Q: What does DFT (LDA) give for a neutral lithium monovacancy (V_Li) in orthorhombic LiMgN (24-site supercell) (remark: doubtful: the moment doesn't fit the electron count, so bands are partly filled on this k-mesh)?
A: The M_tot per cell is 0.808 μB and the largest on-site spin moment is 0.133 μB.

Q: What does DFT-PBEsol give for L12 NbCo₃ (Pm3̄m)?
A: The cell length a is 3.583 Å.

Task: estimate the DFT-PBEsol result for a neutral P vacancy (next to 3 Mo and 3 Ta) in TaWMoP3 (P3m1) (24-atom cell).
Answer: density of states N(E) averaged over approximately E_F ± 0.4 eV 0.500 states/eV per atom

Task: estimate the PET-OMAD-S+D3(BJ) (machine-learned potential) result for ZrAsBr (P3m1).
Answer: volume 23.7 Å³/atom

Task: estimate the DFT-PBE result for the ordered KPbP₀.₅Sb₀.₅ (112̄0) surface (P3m1) (film thickness 4.4 Å).
Answer: surface energy γ 0.26 J/m^2

Task: estimate the MACE-MPA-0 (machine-learned potential) result for B substituting for Si in Zn2SiO4 (I-42d) (1 in 4).
Answer: substitutional energy 2.93 eV

Task: estimate the DFT-PBE result for the YNi₂B₂C (100) surface (I4/mmm) (film thickness 7.1 Å).
Answer: density of states N(E) averaged over approximately E_F ± 0.2 eV 0.492 states/eV per atom

Task: estimate the DFT-PBE result for Ba₂FeNbO₆ (Amm2) (remark: not the ground state).
Answer: cell length a 8.424 Å, b 5.708 Å and c-axis lattice parameter 5.711 Å

Task: estimate the DFT-r2SCAN result for P substituting for Si in Ge4Si (I-4m2) (1 in 6).
Answer: theoretical largest spacing between adjacent energy levels near the Fermi level 0.488 eV and theoretical HOMO-LUMO energy gap ΔE_HL 0.000 eV
When undoped Ge0.8Si0.2 (diamond, random alloy, Fd-3m) is measured, the band gap is 0.85 eV (300 K).

Task: estimate the DFT-PBE result for the W (001) surface (Pm3̄n) (film thickness 3.1 Å).
Answer: theoretical band gap E_g 0.00 eV
When bulk W (β, Pm-3n) is measured, the band gap is 0 eV (a metal, no gap).

Task: estimate the DFT-PBEsol result for the NaBa₃N (112̄0) surface (P6₃/mmc) (film thickness 12.5 Å).
Answer: mean NN distance 2.982 Å, distance between the top and bottom atomic planes of the slab 11.96 Å and closest atom–atom distance 2.644 Å

Task: estimate the WC result for a 2D form of NbS₂ (P6₃/mmc) (1-layer slab).
Answer: theoretical band gap E_g 0.00 eV
When bulk NbS2 (P63/mmc) is measured, the band gap is 0 eV (a metal, no gap).

Task: estimate the DFT-PBEsol result for the ordered Hf₀.₅Ti₀.₅O₂ (001) surface (P2/c) (film thickness 7.6 Å).
Answer: EA 3.79 eV

Q: What does DFT-PBEsol give for TeMoO₆ (P4mm)?
A: The formation energy is -1.41 eV/atom.

Q: What does DFT (LDA) give for the InGaBAs₃ (112̄0) surface (P3m1) (film thickness 5.9 Å)?
A: The theoretical minimum direct band gap is 0.307 eV.

Q: What does PBE+D3(BJ) give for MgSn₃O₄ (Pmm2)?
A: The volume is 17.2 Å³/atom.

Q: What does SevenNet-0 (machine-learned potential) give for the chalcopyrite AgGaSe₂ (110) surface (film thickness 8.4 Å)?
A: The surface energy γ is 0.24 J/m^2.

Task: estimate the optB88-vdW result for a 2D form of MoO₂.
Answer: valence band maximum below the vacuum level 7.18 eV

Q: What does DFT-PBEsol give for Ni₃Al₄ (C2/m)?
A: The closest atom–atom distance is 2.377 Å.

Q: What does DFT-PBEsol give for Pb₄Ga₂NbVO₁₂ (I4/mmm)?
A: The formation energy is -1.83 eV/atom.

Q: What does DFT-PBEsol give for the Li₂AgPb (110) surface (F4̄3m) (film thickness 4.7 Å)?
A: The theoretical band gap E_g is 0.00 eV.

Q: What does DFT-HSE06 give for the rocksalt NaI (110) surface (film thickness 11.3 Å)?
A: The EA is 2.13 eV.
Experiment gives NaI (Fm-3m) an electron affinity of 1.5 eV.

Q: What does PET-OMat-S (machine-learned potential) give for a gold-for-ruthenium substitution (Au_Ru) in orthorhombic RuB₂ (substituted fraction x = 1/8)?
A: The substitutional energy is 3.98 eV.

Q: What does DFT-PBEsol give for a neutral Sr interstitial in LiSrN (P42/mmc) (24-atom cell, from the pure elements) (remark: doubtful: it includes the strain energy of another functional's geometry)?
A: The E_f is 2.74 eV.

Task: estimate the PW91 result for a neutral tantalum monovacancy (V_Ta) in TaSnS₂ (P6₃/mmc) (32-site supercell).
Answer: density of states N(E) averaged over approximately E_F ± 0.4 eV 0.341 states/eV per atom

Q: What does DFT-PBEsol give for the (11-20) surface of NbSiC2 (R3m) (9.6 Å film)?
A: The work function φ is 4.00 eV.

Q: What does DFT-PBE give for a 2D form of Bi₆Te₆SeS₂?
A: The valence band maximum below the vacuum level is 5.47 eV.

Task: estimate the SevenNet-0 (machine-learned potential) result for W₂ZrMoTe₈ (Pm) (remark: doubtful: it includes the strain energy of another functional's geometry).
Answer: formation energy -0.32 eV/atom

Task: estimate the rev-vdW-DF2 result for a 2D form of HfSTe (P3m1) (N = 3 layers).
Answer: density of states N(E) averaged over approximately E_F ± 0.2 eV 0.132 states/eV per atom

Task: estimate the PET-OMat-S (machine-learned potential) result for ordered Mg₀.₂₅Cd₀.₇₅S₀.₅Se₀.₅ (Cm) (remark: without LO-TO splitting).
Answer: maximum zone-center phonon frequency (no LO-TO splitting) 292 cm-1

Q: What does PBE+D3 give for Te substituting for As in Al2AsSb (P-4m2) (1 in 8) (remark: doubtful: it includes the strain energy of another functional's geometry)?
A: The substitutional energy is 0.98 eV.

Task: estimate the HSE06@PBE result for cubic GaAs.
Answer: theoretical band gap E_g 0.87 eV
Experimentally, it has a band gap of 1.4 eV (cubic, 298 K).